DFT results

In experiments on unstrained NbP (I41md), the highest zone-centre phonon is 391 cm⁻¹ (single crystal, Raman at room temperature).
Task: estimate the optB88-vdW result for NbP (space group P-6m2) (-0.75% biaxial strain in the (10-10) plane) (remark: without LO-TO splitting).
Answer: highest Γ-point phonon frequency 363 1/cm

Q: What does DFT (PBEsol) give for ordered Ga₀.₅Al₀.₅N (space group #156) (P3m1 configuration, 38% heteroatomic pairs)?
A: The theoretical density is 4.740 g cm⁻³, the mean nearest-neighbour distance is 1.910 angstrom, the unit-cell edge length a is 3.147 angstrom and the c-axis length is 20.38 angstrom.